First-principles data

Ca2Se4Si in Pnma
functional: PBEsol ΔSCF, scaled to measurement
estimated E_abs (Ce³⁺, lowest 4f→5d): 2.77 eV